Simulation summary

ScY$_2$Ga$_2$N$_5$ (Imm2) by PET-OMAD-S (machine-learned potential) → bulk modulus 138 GPa
MnFe$_4$Pt$_3$ (Pm), +2% biaxial strain in the (001) plane, other dimensions held by HSE → density of states within about 0.4 eV of the Fermi level 0.333 states/eV per atom, largest spin moment on one atom 4.076 μB
Li2NbVS4 (P-6m2) by WC (remark: doubtful: it includes the strain energy of another functional's geometry) → formation energy -1.34 eV/atom
C$_4$H$_5$N$_3$O$_5$ (P$\bar{1}$), -0.75% biaxial strain in the (001) plane by r2SCAN+D3(BJ) → volume 9.3 Å³/atom; vs experiment: unstrained C4H5N3O5 (P-1): volume 9.84 Å³/atom (170 K, diffraction)
rock salt CdS by WC → volume 19.7 Å³/atom; vs experiment: CdS (F-43m): volume 24.81 Å³/atom (diffraction)
BaTl$_4$Sb$_2$ (C2/m) by GGA-PBEsol → density of states within about 0.2 eV of the Fermi level 0.410 states/eV per atom
Ba$_3$La$_6$CoCu$_2$ (P$\bar{3}$1m), P-31m order with 67% unlike pairs by r2SCAN+rVV10 → density of states within about 0.4 eV of the Fermi level 1.456 states/eV per atom
Ru$_2$Co$_3$Ni (Pm) by PET-OMat-S (machine-learned potential) → volume 11.9 Å³/atom
Pb$_3$MoO$_6$ (C2/m) by M06-SX → computed smallest direct gap 2.357 eV
La$_3$Ni$_2$S$_6$ (I4/mmm), -1.2% biaxial strain in the (001) plane by r2SCAN+rVV10+SOC → volume 21.3 Å³/atom
MgTe (R3m) by PET-OMat-S (machine-learned potential) → elastic constant C44 9.44 GPa, Poisson's ratio (Hill average) 0.349, longitudinal speed of sound in a polycrystal 3.584 km/s, transverse speed of sound in a polycrystal 1.727 km/s, elastic Debye temperature 177.5 K
Cd$_5$Al$_2$ (C2/c) by GGA-PBEsol → reflectance at 589 nm 92.74 %, refractive index at 589 nm 0.687, extinction coefficient at 589 nm 5.915, refractive index at 193 nm 0.095, extinction coefficient at 193 nm 1.550
CaTiAs$_2$O$_8$ (C2/m) by GGA-PBEsol → computed smallest direct gap 1.946 eV
TiMnIrGe (F$\bar{4}$3m) by LDA → bulk modulus 260 GPa
KNaSrCaI6 (R3), -2% uniaxial strain along [11-20] by GGA-PBEsol → lattice constant a 8.245 Å, lattice constant c 21.80 Å, density 3.745 g/cm³, mean distance to the nearest neighbour 3.158 Å, shortest distance from K to its first shell of neighbours 3.376 Å, longest distance from K to its first shell of neighbours 3.569 Å
Ag (Im-3m), at 2.5 GPa by r²SCAN → density of states within about 0.2 eV of the Fermi level 0.269 states/eV per atom, mean Fermi velocity 14.44 10⁵ m/s